Cs2AuPBr6 [P4/mmm] by r2SCAN => heat of formation -1.08 eV per atom
Mn3Al [Pm-3n] by PBEsol => magnetization M 0.13 μ_B/atom
CoCl2 (cobalt(II) chloride) [P-3m1] by vdW-DF-cx => magnetization M 1.00 μ_B/atom
ThMoB4 [Cmmm] by BLYP => calculated E_gap 0.00 eV
Ta3MoO8 [Immm], at 20 GPa by PBE => density of states within about 0.4 eV of the Fermi energy 0.345 states/eV per atom, spin polarization around the Fermi energy -5.02 %, largest local magnetic moment (spin contribution) 1.097 Bohr magnetons
Li2Ge2O5 (lithium digermanate) [Ccc2] by HSE06@PBE => calculated E_g^dir 5.404 eV
NiAl5 [C2/m], [100] axis strained uniaxially by -1.5% by PBEsol => calculated E_gap 0.00 eV
Au5CuSn6 [P-3m1] by LDA => heat of formation -0.20 eV per atom
ordered Ta0.5Nb0.5N [I41/amd] by MACE-MPA-0 (machine-learned potential) (remark: without LO-TO splitting) => highest-frequency Γ mode without LO–TO splitting 451 cm⁻¹
BaHfSiCl [R3m] by PBE => atomic volume 26.9 Å³/atom
Fe5Pd [P-3m1] by MACE-MPA-0 (machine-learned potential) => lowest zone-centre optic mode frequency (negative when imaginary) 38.27 cm⁻¹
Mn3InC [Pm-3m], non-spin-polarized by PBEsol => lattice parameter along the a axis 3.840 angstrom, crystal density 8.556 g/cm3, mean nearest-neighbour (NN) spacing 2.079 angstrom [lab value: Mn3InC (Pm-3m): a = 3.997 Å (room-temperature powder XRD)]
ordered Ta1.5Nb0.5C [P2/m] by MACE-MPA-0 (machine-learned potential) => atomic volume 13.9 Å³/atom
Cs2AgYBr6 [P4/mmm] by PBE => calculated E_g^dir 2.099 eV
PtPdGeSi [Pmc21], [001] axis strained uniaxially by -0.8% by MACE-MPA-0 (machine-learned potential) => atomic volume 15.7 Å³/atom
zinc-blende SiGe [F-43m], +1.5% biaxial strain in the (001) plane by GFN1-xTB (tight binding) (remark: without LO-TO splitting) => highest-frequency Γ mode without LO–TO splitting 323 cm⁻¹ [lab value: Si0.5Ge0.5 (diamond-type random alloy, Fd-3m): highest zone-centre phonon 490 cm⁻¹ (film, 300 K, Raman scattering)]
Y3In4AlN8 [C222], [100] axis strained uniaxially by +3% by HSE06@PBE => calculated E_g^dir 1.857 eV
Ga2NAs [C2/m] by PET-OMat-S (machine-learned potential) => atomic volume 17.5 Å³/atom
CaZrO3 (calcium zirconium oxide) [Pnma] by PBEsol => atomic volume 13.7 Å³/atom [lab value: volume 12.87 Å³/atom (diffraction)]
Zr2N2O [I4/mmm], at a pressure of 3 GPa by LDA => lowest zone-centre optic mode frequency (negative when imaginary) 135.6 cm⁻¹
Rb2Cr2O7 (rubidium dichromate) [C2/c] by LDA (remark: doubtful) => effective mass of electrons 5.99 mₑ
Pb3GeSSe7, 2D slab by PBEsol (remark: doubtful) => separation of the outermost nuclei along the surface normal 3.581 angstrom
KCaWNbO6 [F-43m], at 10 GPa by LAK => calculated E_gap 0.00 eV
hcp platinum [P63/mmc] by PBEsol => lattice parameter along the a axis 2.728 angstrom, unit cell dimension c 4.692 angstrom, crystal density 21.43 g/cm3, mean nearest-neighbour (NN) spacing 2.728 angstrom, shortest Pt–neighbor distance in the first coordination shell 2.728 angstrom, longest Pt–X distance (X = first-shell neighbor) 2.826 angstrom [lab value: Pt (Fm-3m): density 21.45 g/cm³ (pure)]
HfZrO4 [P-4m2], +3% biaxial strain in the (100) plane by r2SCAN => total energy per atom referenced to zero strain 15.76 meV atom⁻¹, mean in-plane normal stress in the tension-positive convention 6.806 GPa
Na3As-type Rb3As [P63/mmc], +2% biaxial strain in the (0001) plane by MACE-MPA-0 (machine-learned potential) (remark: without LO-TO splitting) => highest-frequency Γ mode without LO–TO splitting 92 cm⁻¹
CoNiSi4 [R-3m], +2% biaxial strain in the (0001) plane by PET-OMat-S (machine-learned potential) => atomic volume 13.3 Å³/atom
Pb2ZrSnO6 [Pmm2] by HSE06 => calculated E_gap 3.86 eV
berlinite (aluminium phosphate) [P3121] by r2SCAN => atomic volume 12.9 Å³/atom [lab value: volume 12.86 Å³/atom (diffraction)]
ZrHf2Nb2N5 [Imm2] by r2SCAN => calculated E_gap 0.00 eV
anatase titania by GW (G0W0 from PBE) => calculated E_gap 3.58 eV [lab value: band gap 3.2 eV (anatase, bulk value)]
RuSi (ruthenium monosilicide) [P213], same cell size and shape as FeSi by PBEsol => mean nearest-neighbour (NN) spacing 2.282 angstrom, avg. NN distance at the Ru site (13 neighbors) 2.521 angstrom